DFT results

## Dy$_{15}$H$_{4}$O$_{15}$F$_{11}$ (space group Cm)
hybrid DFT (HSE06) results
remark: 4f levels left out
calculated bandgap energy: 4.97 eV

## Th$_{3}$InN (space group Pm$\bar{3}$m)
DFT (r2SCAN) results
calculated bandgap energy: 0.00 eV

## GdIn$_{31}$As$_{32}$ (space group P$\bar{4}$3m)
hybrid DFT (HSE06) results
calculated bandgap energy: 0.54 eV

## sulvanite-type Cu3VTe4 (space group P-43m)
hybrid DFT (HSE06) results
calculated bandgap energy: 1.15 eV

## In$_{8}$Ge$_{6}$O$_{20}$(BO$_{4}$)(PO$_{4}$) (space group P1)
hybrid DFT (HSE06) results
calculated bandgap energy: 3.42 eV

## In4AsP3 (space group I-42m)
r²SCANh results
calculated bandgap energy: 1.27 eV

## Ba26YO26N (space group P-3m1)
r²SCAN0 results
calculated bandgap energy: 2.71 eV

## inverse spinel copper(II) ferrite (space group Imma)
hybrid DFT (HSE06) results
calculated bandgap energy: 2.54 eV

## Ga$_{2}$AlN$_{3}$ (space group I$\bar{4}$m2)
DFT (r2SCAN) results
calculated bandgap energy: 2.91 eV
observed: Ga2AlN3 (alloy, P63mc): band gap = 4.09 eV (film, photoluminescence peak)

## TaVO$_{5}$ (space group Cmcm)
hybrid DFT (HSE06) results
calculated bandgap energy: 3.68 eV

## α-PbBiVO$_{5}$
hybrid DFT (HSE06) results
calculated bandgap energy: 3.87 eV

## Sr$_{7}$NiSn$_{8}$O$_{24}$ (space group Pm)
r²SCANh results
calculated bandgap energy: 3.05 eV